First-principles data

1. SnGeSi₄ in I4̄m2, #119, periodic 1/1 multilayer: vdW-DF hole conductivity effective mass (directional harmonic mean) 0.118 mₑ, Voigt–Reuss–Hill shear modulus 46.95 GPa, VRH Young's modulus 112.1 GPa, highest zone-center phonon frequency of the computed cell 437.1 cm^-1, Poisson's ratio (Voigt–Reuss–Hill average) 0.194, Vickers hardness predicted by an empirical model 7.090 GPa
2. LaPtSi in I41md: DFT (PBE) average volume per atom 22.3 Å³/atom
3. HfTaNbC3 in P3m1: PET-OMat-S (machine-learned potential) average volume per atom 11.7 Å³/atom
4. BiSbSeTe₂, nanosheet, bilayer, parallel stacking, Te over Sb: DFT (LDA) (remark: doubtful) electron affinity (EA) 4.72 eV
5. TaNbMo2As4 in Pm, 1 + 1 superlattice: DFT (PBE) density ρ 9.209 g/cm3, mean NN distance 2.555 Å, a-axis lattice constant 6.118 Å, b-axis length 3.455 Å, c-axis length 6.529 Å, conventional unit cell angle β 90.67 °
6. Mg₄SSeTe₂ in P4mm, #99: DFT (PBE) me* 0.27 mₑ
7. Cr₂Se₂Te, nanosheet, bilayer, one layer rotated by 180°, Te directly above Cr: DFT (LDA) (remark: doubtful) WF 5.33 eV
8. hexagonal LaCl₃: DFT (PBEsol) average volume per atom 25.7 Å³/atom
9. GaInTe₂, nanosheet, bilayer, one layer rotated by 180°, Te at the hollow site: HSE06@PBE (remark: doubtful) electron affinity (EA) 3.93 eV
10. WSe₂, nanosheet: PET-MAD-S 1.6 (machine-learned potential) (remark: doubtful: it includes the strain energy of another functional's geometry) E_f -0.61 eV atom⁻¹
11. Ni2GeSi in Pmn21: rSCAN (remark: doubtful: it includes the strain energy of another functional's geometry) E_f -0.35 eV atom⁻¹
12. BN, nanosheet, bilayer, parallel stacking, N over N: hybrid DFT (HSE06) (remark: doubtful: the step to a band edge, which was taken from another method's bands, may not hold here) IP 6.42 eV
13. MoTe₂, nanosheet, bilayer, one layer rotated by 180°, Te at the hollow site: rev-vdW-DF2 IP 5.12 eV
14. TiZrSiGe in P2₁, #4, periodic 2/2 multilayer: DFT (PBE) E_f -0.76 eV atom⁻¹
15. VTa₂TiC₂ in Pm, #6: DFT (PBEsol) average DOS within approximately ±0.4 eV of the Fermi level 0.494 states/eV per atom
16. TiSiN₂O in Cc, #9: DFT (PBE) density ρ 2.752 g/cm3, mean NN distance 1.725 Å, a-axis lattice constant 9.624 Å, b-axis length 5.857 Å, c-axis length 5.136 Å, conventional unit cell angle β 90.11 °
17. Al₂In₂AsPSb₂ in Pmm2, #25, periodic 1/1 multilayer: DFT (PBE) density ρ 4.564 g/cm3, mean NN distance 2.584 Å, a-axis lattice constant 4.301 Å, b-axis length 4.362 Å, c-axis length 12.28 Å, average distance d_avg from As to the 4 nearest atoms 2.610 Å
18. VAlSe₂S₂ in Pm, #6, periodic 1/1 multilayer: LDA (VWN) average DOS within approximately ±0.4 eV of the Fermi level 0.483 states/eV per atom, highest spin moment of any atom 0.000 Bohr magnetons
19. Ta₄AsP₃ in Cm, #8: DFT (PBE) density ρ 11.35 g/cm3, mean NN distance 2.546 Å, a-axis lattice constant 11.98 Å, b-axis length 3.355 Å, c-axis length 6.768 Å, conventional unit cell angle β 106.4 °
20. NbTaLi₂O₆ in R3, #146, periodic 1/1 multilayer: DFT (PBE) density ρ 5.873 g/cm3, mean NN distance 1.940 Å, a-axis lattice constant 5.189 Å, c-axis length 13.96 Å, average distance d_avg from Nb to the 3 nearest atoms 1.901 Å, average distance d_avg from Ta to the 3 nearest atoms 1.912 Å
21. CdPbSeS in R3m, #160: DFT (r2SCAN) me* 0.22 mₑ
22. LiScSeS in P-6m2, 1 + 1 superlattice: PET-MAD-S 1.6 (machine-learned potential) elastic modulus C44 25.17 GPa, highest zone-center phonon frequency of the computed cell 333.2 cm^-1, Poisson's ratio (Voigt–Reuss–Hill average) 0.363
23. WSeS in P3̄m1, #164, periodic 2/2 multilayer: optB88-vdW me* 0.58 mₑ
24. SnSb2Te4, sheet: HSE06@PBE calculated band gap 0.83 eV
25. Hf₂LaRbO₆ in Amm2, #38: SevenNet-0 (machine-learned potential) highest zone-center phonon frequency of the computed cell 738.0 cm^-1
26. AuPt in P4/mmm, #123, periodic 1/1 multilayer: DFT (PBEsol) intraband plasma frequency ωp (isotropic average) 6.686 eV, in-plane Drude plasma frequency 6.866 eV, c-axis Drude plasma frequency 6.311 eV, direction-averaged ρλ 7.632 10⁻¹⁶ Ω m², product of resistivity and electron mean free path in the ab plane 7.042 10⁻¹⁶ Ω m², c-axis resistivity–mean free path product 9.168 10⁻¹⁶ Ω m²
27. GaAlNP in Pm, #6, periodic 3/3 multilayer: DFT (PBE) average volume per atom 15.7 Å³/atom
28. GaSrSi in Pmma, #51, periodic 1/1 multilayer: DFT (r2SCAN) average distance d_avg from Ga to the 3 nearest atoms 2.529 Å
29. ZrHfPb₂O₆ in P4mm, #99, periodic 2/2 multilayer: DFT (PBEsol) hole conductivity effective mass (directional harmonic mean) 0.580 mₑ
30. Mo₂SSe₃ in P3m1, #156: r²SCAN+rVV10 calculated band gap 0.76 eV
31. paraelectric SbSI in Pnma, #62: rev-vdW-DF2 average volume per atom 29.7 Å³/atom; vs expt.: volume = 29.49 Å³/atom (diffraction)
32. cubic Laves phase SrPd2 in Fd-3m: DFT (r2SCAN) average DOS within approximately ±0.4 eV of the Fermi level 0.393 states/eV per atom